In the lab, LaCO (C2/m) shows a formation enthalpy of -1339 kJ/mol for La2O2C2 (CO equilibrium pressure over La2O3 + C). According to r2SCAN+rVV10, LaCO (space group C2/m) has an enthalpy of formation of -2.15 eV/atom.